Simulation summary

ordered Sc0.8Ga0.2N in C2/m | DFT-HSE06 | calculated band gap 1.33 eV
Ba4TiFeTa2O12 in I4/mmm | SevenNet-0 (machine-learned potential) | shear modulus (Hill average) 68.65 GPa | Young's modulus (Hill average) 175.8 GPa | highest zone-centre vibration of the computed cell 782.6 cm⁻¹ | energy of mixing from Ba2FeTaO6 and Ba2TiTaO6 in the P4/mmm structure -51.97 meV/atom | Poisson's ratio (Hill average) 0.281 | longitudinal speed of sound in a polycrystal 5.625 km/s
PdNi, thin film exposing the (100) face, t_film ≈ 13 Å, surface ∥ parent {111}_cubic, outermost Pd → Cu | vdW-DF-C09 | density of states within about 0.2 eV of the Fermi level 1.466 states/eV per atom | spin polarisation near the Fermi level -74.72 % | largest spin moment on one atom 0.778 μB
HgIn in R-3m | DFT-PBE | volume 27.0 Å³/atom [experimental value: volume 24.34 Å³/atom (diffraction)]